crystal; symmetry; system; method; remark; volume per atom [Å^3/atom]; experimental value
Ba4CdO5; I4/mmm; -; SevenNet-0+D3(BJ) (machine-learned potential); -; 20; -
Bi₄AsO₄I; C2/m; -; MACE-MPA-0 (machine-learned potential); -; 21; -
Al₂AsSb; P4/mmm; -; DFT-r2SCAN; -; 21; -
Hf₄Ta₂CN₅; P-3m1; -; PW91; -; 12; -
Mg₃ZnO₄; C2/m; C2/m-type order, 42% pairs of dissimilar atoms; RPBE; -; 10; -
SbNbC2; P63mc; at 1 GPa; DFT (LDA); -; 17; -
InAlPAs; P3m1; (0001) in-plane biaxial strain of -2.4%; PET-OMAD-S (machine-learned potential); -; 23; -
CuAu-type InGaAs₂; -; -; PBE+D3(BJ); -; 26; -
TaNbP₂; P3m1; -; SevenNet-0 (machine-learned potential); doubtful: it relaxed to a cell whose proportions differ from the given one's by over 8%; 18; -
ZrHfN2; P4/mmm; -; DFT-PBE; -; 12; -
Pb₃HfNb₂O₉; Cmmm; (100) in-plane biaxial strain of -1%; DFT (LDA); -; 13; -
W₂TeO₉; Cmmm; -; DFT-PBE; -; 14; -
Hf₃SnO₈; Immm; -; DFT-PBEsol; -; 12; -
MnFe₃; Pm-3m; (001) in-plane biaxial strain of +1.5%; MACE-MPA-0 (machine-learned potential); -; 11; -
BaSr₂S₃; P-3m1; -; PET-OMat-S (machine-learned potential); -; 30; -
CO₂; Fd-3m; -; DFT (LDA); -; 10; CO2 (Pa-3): volume 14.82 Å³/atom (150 K, diffraction)
TiSiO₄; F-43m; -; AM05; -; 21; -
TiTaC₂; R-3m; (0001) in-plane biaxial strain of -3%; DFT-PBEsol; -; 10; -
NaSn₃; Pm-3m; -; DFT-PBEsol; -; 26; -
GeSi₃; P-6m2; (11-20) in-plane biaxial strain of -0.75%; PET-OMAD-S (machine-learned potential); -; 20; -
TiRuPt₂Si₈; Cmmm; P = 12 GPa; DFT-PBEsol; -; 14; -
HfTiSi₂; Pmn2₁; -; DFT-PBEsol; -; 16; -
SnGe; P63mc; -; DFT-r2SCAN; -; 29; -
CaCdPF; P4/nmm; -; DFT-PBE; -; 19; -